DFT results

With SCAN+rVV10, we obtain for fluorite-type platinum dialuminide in Fm-3m an enthalpy of formation of -1.2 eV per atom. Experiment gives PtAl2 (Fm-3m) a formation enthalpy of -252 kJ/mol (quoted from the de Boer and Pretorius compilations).
Calculations on WSb2 in I4/mcm with PBEsol yield an enthalpy of formation of 0.3 eV per atom.
Calculations on Ca2MgNi4Al3 in P-4m2 with r2SCAN-L (remark: doubtful: it includes the strain energy of another functional's geometry) yield an enthalpy of formation of -0.4 eV per atom.
Calculations on Sc2FeAl4Si2 in I4/mmm with HSE06 yield an enthalpy of formation of -0.4 eV per atom.
With HSE06, we obtain for Ti2InC in R3m (remark: doubtful: it includes the strain energy of another functional's geometry) an enthalpy of formation of -0.8 eV per atom.
With PET-OMat-S (machine-learned potential), we obtain for MgHg2Be2Te5 in I-4m2 an enthalpy of formation of -0.3 eV per atom.
Calculations on MnRh2Ga in Fm-3m with PBEsol yield an enthalpy of formation of -0.5 eV per atom.
Calculations on LaTaN2O in Fmmm (C2/m starting geometry) with LDA yield an enthalpy of formation of -2.3 eV per atom.
With rev-vdW-DF2, we obtain for BaSr2S3 in C2/m an enthalpy of formation of -2.3 eV per atom.
Calculations on Ni3Sn2Sb in P4/mmm with PET-OMat-S (machine-learned potential) yield an enthalpy of formation of 0.1 eV per atom.
Calculations on Mn3Cr5 in Im-3m with PET-OMat-S (machine-learned potential) yield an enthalpy of formation of 0.0 eV per atom.
With MACE-MPA-0 (machine-learned potential), we obtain for Co2CuAl4 in R-3m an enthalpy of formation of -0.4 eV per atom.
Calculations on MgZnHg4S6 in Cm with HSE06 yield an enthalpy of formation of -0.6 eV per atom.
Calculations on PtN2O2 in R-3m with rev-vdW-DF2 yield an enthalpy of formation of -0.4 eV per atom.
Calculations on MgSn2Bi2 in R-3m with AM05 yield an enthalpy of formation of 0.0 eV per atom.
With vdW-DF2, we obtain for mu-Nb6Ni7 (remark: doubtful: it includes the strain energy of another functional's geometry) an enthalpy of formation of -0.1 eV per atom.
With PBEsol, we obtain for CrCo6Sn in P4/mmm (remark: doubtful) an enthalpy of formation of 0.1 eV per atom.
Calculations on Pt4AgPdGe2 in Cm with LDA (remark: doubtful: it includes the strain energy of another functional's geometry) yield an enthalpy of formation of -0.3 eV per atom.
Calculations on Cd3Zn3SSe5 in Cm with HSE06 yield an enthalpy of formation of -0.8 eV per atom.
With MS-PBEl, we obtain for CoNiSn in F-43m (remark: not the ground state; doubtful) an enthalpy of formation of 0.2 eV per atom.
With LDA, we obtain for Ba2SrMgTe4 in P2/m an enthalpy of formation of -1.6 eV per atom.
With AM05, we obtain for SrCaLa2Ag2Te6 in Pm (remark: doubtful: it includes the strain energy of another functional's geometry) an enthalpy of formation of -1.2 eV per atom.
Calculations on Sc3HfZn4 in P4/mmm with PBEsol yield an enthalpy of formation of -0.3 eV per atom.
With r2SCAN, we obtain for In4S2SeTe3 in Imm2 an enthalpy of formation of -0.3 eV per atom.